{"formula": "Pt2NaTe3", "sg": "R-3m", "xc": "evGW0@r2SCAN", "computed Eg [eV]": 0.9}
{"formula": "Pt6SnZr", "sg": "Fm-3m", "xc": "TPSS", "computed Eg [eV]": 0.0}
{"formula": "GaIn3PSb3", "sg": "Amm2", "xc": "GGA-PBEsol", "computed Eg [eV]": 0.0}
{"formula": "GaRhTi", "sg": "P63/mmc", "xc": "r2SCAN+D3(BJ)", "computed Eg [eV]": 0.0}
{"formula": "PbSn3S3Se", "sg": "Pmmm", "xc": "HISS+SOC", "computed Eg [eV]": 0.0}
{"formula": "LaRa2SbO6", "sg": "R-3", "case": "in the unit cell of Ra2LaBiO6", "xc": "HSE06", "computed Eg [eV]": 5.1}
{"formula": "chalcopyrite copper indium sulfide", "sg": "I-42d", "case": "-2% (100) biaxial strain", "xc": "B3LYP", "computed Eg [eV]": 1.4, "experiment": "unstrained CuInS2 (chalcopyrite, I-42d): band gap 1.55 eV (direct)"}
{"formula": "Al3NiRu4Ti2", "sg": "P4mm", "xc": "r2SCAN+rVV10", "computed Eg [eV]": 0.0}
{"formula": "ZrWN", "sg": "Imma", "xc": "r2SCAN+SOC", "computed Eg [eV]": 0.0}
{"formula": "Y6Ge3Se2S", "sg": "C2/m", "xc": "HSE06", "computed Eg [eV]": 0.0}
{"formula": "Ca2Mg3Au", "sg": "R-3m", "xc": "HSE12s", "computed Eg [eV]": 0.0}
{"formula": "MnNiIrPt", "sg": "Pmmm", "case": "on the lattice of VNiIrPt", "xc": "HISS", "computed Eg [eV]": 0.0}
{"formula": "Nb2Mg2IBr7", "sg": "Cm", "xc": "HSE06+D3(BJ)", "remark": "doubtful", "computed Eg [eV]": 0.4}
{"formula": "MoMg3P4", "sg": "Pmn21", "case": "uniaxially strained by +0.5% along [100]", "xc": "HSE06", "computed Eg [eV]": 1.2}
{"formula": "Al2Ga3P5", "sg": "Imm2", "case": "in the unit cell of Ga3Al2As5", "xc": "GW (G0W0@r2SCAN)", "computed Eg [eV]": 2.4}
{"formula": "orthorhombic platinum monogermanide", "case": "(001) in-plane biaxial strain of +3%, no out-of-plane cell relaxation", "xc": "GGA-PBEsol", "computed Eg [eV]": 0.0, "experiment": "unstrained PtGe (Pnma): band gap 0 eV (a metal, no gap)"}
{"formula": "Ta3Ir5", "sg": "Amm2", "xc": "HSE06", "computed Eg [eV]": 0.0}
{"formula": "vacancy-ordered double perovskite Rb2SnCl6", "sg": "Fm-3m", "xc": "LDA", "computed Eg [eV]": 2.3, "experiment": "optical gap 4.42 eV (powder, diffuse reflectance)"}
{"formula": "chalcopyrite CdGeP2", "sg": "I-42d", "case": "-2% biaxial strain in the (110) plane", "xc": "HISS", "computed Eg [eV]": 2.0, "experiment": "unstrained CdGeP2 (chalcopyrite, I-42d): band gap 1.8 eV (298 K)"}
{"formula": "PdSrF6", "sg": "Fm-3m", "case": "+1% (001) biaxial strain", "xc": "r²SCAN", "computed Eg [eV]": 2.7}
{"formula": "Ti2Ta", "sg": "Cmcm", "case": "on the lattice of Ti2V", "xc": "OFR2", "computed Eg [eV]": 0.0}
{"formula": "stannite-type SnHgCu2Se4", "case": "uniaxially strained by +1.5% along [110]", "xc": "LDA", "computed Eg [eV]": 0.0, "experiment": "unstrained SnHgCu2Se4 (tetragonal, I-42m): band gap 0.17 eV"}
{"formula": "BiIr2Ti2Sb", "sg": "P-4m2", "case": "in the unit cell of Hf2Ir2BiSb", "xc": "HSE06", "computed Eg [eV]": 1.5}
{"formula": "Ca4AsSbO", "sg": "I4mm", "xc": "HSE06", "computed Eg [eV]": 1.8}